DFT results

Q: What does OFR2 give for NbCrMo (Imma)?
A: The density of states within about 0.4 eV of the Fermi level is 1.105 states/eV per atom and the energy of mixing from NbCr2 and NbMo2 in the Fd-3m structure is 31.56 meV/atom.

Task: estimate the revTPSS result for TiSi4C5 (I-4).
Answer: volume 10.9 Å³ per atom

Task: estimate the TM result for hexagonal MnPd5 (P-62m) (remark: not the ground state).
Answer: density of states within about 0.2 eV of the Fermi level 1.217 states/eV per atom, spin polarisation near the Fermi level 6.50 % and largest spin moment on one atom 3.947 μB

Task: estimate the DFT (LDA) result for monoclinic BaCaNi (P2_1/m).
Answer: lowest optical phonon at the zone centre (negative if imaginary) 52.83 cm⁻¹

Task: estimate the MACE-MPA-0+D3(BJ) (machine-learned potential) result for monoclinic BiSb3Te6 (Pm).
Answer: shear modulus (Hill average) 17.67 GPa, Young's modulus (Hill average) 45.82 GPa, highest zone-centre vibration of the computed cell 171.8 cm⁻¹, energy of mixing from Sb2Te3 and Bi2Te3 in the R-3m structure 1.803 meV/atom and Poisson's ratio (Hill average) 0.297
When Bi0.5Sb1.5Te3 (alloy, R-3m) is measured, the shear modulus is 21.1 GPa (initial sample before powdering, 4 mass% excess Te, ultrasonic), the Young's modulus is 48 GPa (polycrystal, ball milled, spark plasma sintered, grain size about 0.5 um, PEM) and the Poisson's ratio is 0.28 (polycrystal, hot pressed).

Task: estimate the DFT-HSE06 result for WZ InP (-4.5% biaxial strain in the (10-10) plane, other dimensions held).
Answer: calculated band gap 1.77 eV
As measured, InP (P63mc) has a band gap of 1.42 eV (nanostructure, 300 K, photoluminescence).

Q: What does DFT-r2SCAN give for hexagonal KGaSn (P6_3/mmc) (remark: without LO-TO splitting)?
A: The highest zone-center phonon frequency is 231 cm⁻¹.

Q: What does DFT-HSE06 give for orthorhombic Hf2ZnGa5 (Cmmm)?
A: The volume is 17.0 Å³ per atom.